Computed values

Li₄MnCo₃O₈ (space group R3̄m, no. 166), (0001) biaxial strain, ε = -3%
functional: PBE
largest local spin magnetic moment μ_spin: 1.922 Bohr magnetons
E_strain: 18.83 meV/atom
mean in-plane stress σ_∥ (positive = tensile): -12.44 GPa

MnV₃F₁₄ (space group C2/m, no. 12)
functional: PBE+U
largest local spin magnetic moment μ_spin: 4.650 Bohr magnetons

Ti₃VO₆ (space group R3, no. 146)
functional: LDA
largest local spin magnetic moment μ_spin: 1.181 Bohr magnetons

LiNbO3-type manganese titanate
functional: PBE
largest local spin magnetic moment μ_spin: 4.562 Bohr magnetons
lab value: ordered moment 3.9 μB (for Mn, at 2 K, by neutron diffraction)

La₃V₄Ir₄ (space group I4̄3m, no. 217)
functional: PBE
largest local spin magnetic moment μ_spin: 0.000 Bohr magnetons

AgV₅O₈ (space group Pmna, no. 53)
functional: r²SCAN
largest local spin magnetic moment μ_spin: 1.970 Bohr magnetons

MnFeAl₄O₈ (space group I4̄m2, no. 119)
functional: PBE+U
largest local spin magnetic moment μ_spin: 4.570 Bohr magnetons

Mn₂BiAsO₆ (space group Cmc2₁, no. 36)
functional: PBE+U
largest local spin magnetic moment μ_spin: 4.620 Bohr magnetons